Simulation summary

Crystal, Symmetry, Case, expt., Functional, Atomic volume [Å^3/atom]
rock salt LiCl, -, -, volume 17.00 Å³/atom (diffraction), PBE, 17.1
monoclinic SnGe2Te3, Cm, -, -, PBE, 29.7
orthorhombic AlInPSb, Pmm2, pressure: 2 GPa, -, PBEsol, 21.0
monoclinic NbTaAs2P2, Cm, uniaxial strain ε = +2% along [001], -, PBEsol, 16.8
Ga4N3P, P3m1, -1.5% biaxial strain in the (10-10) plane, -, PET-OMat-S (machine-learned potential), 13.5
hexagonal AlCoTi4N2, P-6m2, uniaxial strain ε = +3% along [0001], -, PET-OMAD-S (machine-learned potential), 12.2
cubic SnPt4Mg, F-43m, -, -, SevenNet-0 (machine-learned potential), 18.0
HfSeTe, P2/m, +1.2% uniaxial strain along [100], -, MACE-MPA-0+D3(BJ) (machine-learned potential), 27.2
WMoSe2Te2, P3m1, -, -, PBE+D3(BJ), 21.9
rhombohedral TiLa2BaO6, R32, pressure: 4 GPa, -, PBE, 17.2
cubic WO3, Pm-3m, -2% equibiaxial strain in (110), unstrained WO3 (P21/c): volume 13.24 Å³/atom (diffraction), PBEsol, 13.5
cubic VSrO3, -, -, volume 11.33 Å³/atom (diffraction), PBE, 11.5
tetragonal AgLiCs2Cl4, P4mm, -, -, PET-OMat-S (machine-learned potential), 31.4
In2GaTe2Se, Immm, -, -, PBEsol, 26.2
monoclinic ZrO2, -, -1.5% equibiaxial strain in (001), unstrained ZrO2 (P21/c): volume 11.74 Å³/atom (diffraction), PBE, 11.8
hexagonal TiZnO3, -, -, -, PET-OMat-S (machine-learned potential), 10.7